With SevenNet-0 (machine-learned potential), we obtain for Mn$_{3}$RhN [Pm-3m] (+2.4% biaxial strain in the (001) plane) an elastic strain energy of 6.549 meV/atom and a mean in-plane stress σ$_{∥}$ (positive = tensile) of 4.059 GPa.
With GGA-PBEsol, we obtain for Zr$_{2}$NC [R-3m] a D$_{calc}$ of 7.051 g cm⁻³, an average nearest-neighbour interatomic distance of 2.304 Å, a unit-cell parameter a of 3.261 Å, a lattice parameter c of 15.99 Å and a mean bond length between the C site and its 6 nearest neighbours of 2.301 Å.
With PBE+U, we obtain for Mg$_{3}$FeNi$_{8}$O$_{16}$ [R3m] an enthalpy of formation of -1.51 eV/atom.
With MACE-MPA-0+D3(BJ) (machine-learned potential), we obtain for ordered W$_{0.5}$Mo$_{0.5}$S$_{2}$ [P-6m2] (+1.5% biaxial strain in the (0001) plane, other dimensions held) an elastic strain energy of 8.344 meV/atom and a mean in-plane stress σ$_{∥}$ (positive = tensile) of 4.791 GPa.
Calculations on Sn3SiO8 [C2/m] (+0.5% biaxial strain in the (001) plane) with PET-OMAD-S (machine-learned potential) yield an elastic strain energy of 0.516 meV/atom and a mean in-plane stress σ$_{∥}$ (positive = tensile) of 1.504 GPa.
With GGA-PBE, we obtain for SnReS$_{3}$Se [P3m1] a net spin moment of 0.14 μB per atom.
Calculations on Na2VO3 [Cmc21] with PET-OMat-S (machine-learned potential) yield a V/N of 14.5 A^3/atom.
Calculations on Cs$_{2}$TeCl$_{6}$ [Fm-3m] (on the lattice of Rb2TeCl6) with r²SCAN yield a calculated electronic band gap of 2.75 eV. When unstrained Cs2TeCl6 (Fm-3m) is measured, the optical gap is 3.15 eV (powder, 300 K, UV-vis absorption).
With PBE+U, we obtain for SrFeTaO5 [C2/c] a net spin moment of 0.00 μB per atom.
With GGA-PBEsol, we obtain for Ba2LaSbO6 [C2/m] a unit-cell parameter a of 10.52 Å, a lattice parameter b of 6.072 Å, a lattice parameter c of 6.136 Å, a D$_{calc}$ of 6.548 g cm⁻³, an average nearest-neighbour interatomic distance of 2.189 Å and a β angle of the conventional unit cell of 125.2 degrees.
Calculations on MgSiAs$_{2}$O$_{8}$ [Amm2] with GGA-PBEsol yield a m$_{e}$* of 0.39 mₑ.
Calculations on wurtzite InN [P63mc] (-1.2% biaxial strain in the (11-20) plane) with GGA-PBEsol yield a perpendicular strain ε$_{⊥}$ along the (11-20) normal of 1.141 %.
With PBEsol+SOC, we obtain for a two-dimensional structure of TaS$_{2}$ a density of states N(E) averaged over approximately E$_{F}$ ± 0.2 eV of 0.504 states/eV per atom.
With Tersoff (force field), we obtain for ordered Ge$_{0.75}$Si$_{0.25}$ [P3m1] (-1% uniaxial strain along [0001]) an elastic strain energy of 1.101 meV/atom and an applied uniaxial stress (σ > 0 for tension) of -1.612 GPa.
With AM05, we obtain for 6H-SiC [P63mc] (started as P63mc (form 1)) a relative energy E$_{rel}$ (reference: R3m structure) of -0.04 meV/atom.
With LDA, we obtain for NiAs-type CrTe (-2.4% biaxial strain in the (11-20) plane) a calculated electronic band gap of 0.00 eV. Experiment gives unstrained CrTe (B8_1 (NiAs type), P63/mmc) a band gap of 0 eV (metallic, no gap).